Task: estimate the r2SCAN result for the (11-20) surface of EuPdP [P63/mmc] (4.1 Å film).
Answer: surface energy 1.25 J/m²

Q: What does PBEsol give for CuGeO3 [P21/c]?
A: The V/N is 10.2 Å^3/atom.
Experiment gives CuGeO3 (Pmma) a volume of 11.98 Å³/atom (diffraction).

Q: What does BEEF-vdW give for the Fe2CoNi4(110) surface [I4/mmm] (8.7 Å film)?
A: The density of states N(E) averaged over approximately E_F ± 0.2 eV is 1.302 states/eV per atom, the spin polarization P close to the Fermi level is -71.53 % and the largest atomic spin magnetic moment is 2.967 Bohr magnetons.

Q: What does PBEsol give for the point defect Al_Si (next to 2 Nb, 9 Si and 3 W) in Nb2WSi6 [C222] (16.7% Al)?
A: The density of states N(E) averaged over approximately E_F ± 0.4 eV is 0.331 states/eV per atom.

Q: What does HSE12s+SOC give for the YScRuAg(110) surface [P4mm] (11.7 Å film)?
A: The computed band gap is 0.00 eV.

Q: What does LDA give for the VTaO4(010) surface [P21/c] (9.4 Å film)?
A: The density of states N(E) averaged over approximately E_F ± 0.2 eV is 0.463 states/eV per atom, the spin polarization P close to the Fermi level is 97.03 % and the largest atomic spin magnetic moment is 1.837 Bohr magnetons.

Q: What does PBEsol give for the Fe4Co3Pd(100) surface [I4/mmm] (3.8 Å film)?
A: The surface energy is 2.43 J/m².

Q: What does r2SCAN give for the W3Cr2(110) surface [P4/mmm] (4.3 Å film)?
A: The electron work function is 4.71 eV.

Task: estimate the r2SCAN+rVV10 result for the point defect Cd_Al in Mg2AgAlTe4 [I-42m] (1 in 5).
Answer: substitution energy E_sub 1.32 eV

Task: estimate the MS1 result for the point defect O_i^{0} in MnGa4Al [I4/mcm] (24-atom cell) (remark: doubtful).
Answer: total magnetic moment per cell 6.548 Bohr magnetons

Task: estimate the MS1 result for MnNi3Te3Se [R3m] (remark: doubtful: it includes the strain energy of another functional's geometry).
Answer: ΔH_mix relative to MnNi3Se4 (P-43m) and MnNi3Te4 (P-43m) 34.78 meV per atom

Task: estimate the PBEsol result for Cu4Mg2SiGeSe4S4 [Amm2].
Answer: V/N 20.3 Å^3/atom

Q: What does CHGNet 0.3.0 (machine-learned potential) give for the (110) surface of Rb2CoO3 [Cmce] (7.8 Å film) (remark: not the ground state)?
A: The surface energy is 0.28 J/m².

Task: estimate the r2SCAN result for a neutral N interstitial in NiHg4 [Im-3m] (25-atom cell).
Answer: density of states N(E) averaged over approximately E_F ± 0.4 eV 0.325 states/eV per atom

Q: What does LDA give for MoMn2Ga [P4/mmm]?
A: The density of states N(E) averaged over approximately E_F ± 0.4 eV is 1.125 states/eV per atom and the largest atomic spin magnetic moment is 0.000 Bohr magnetons.

Task: estimate the PET-OMat-S (machine-learned potential) result for HfZrMoGe2 [Cmmm].
Answer: bulk elastic modulus 151 GPa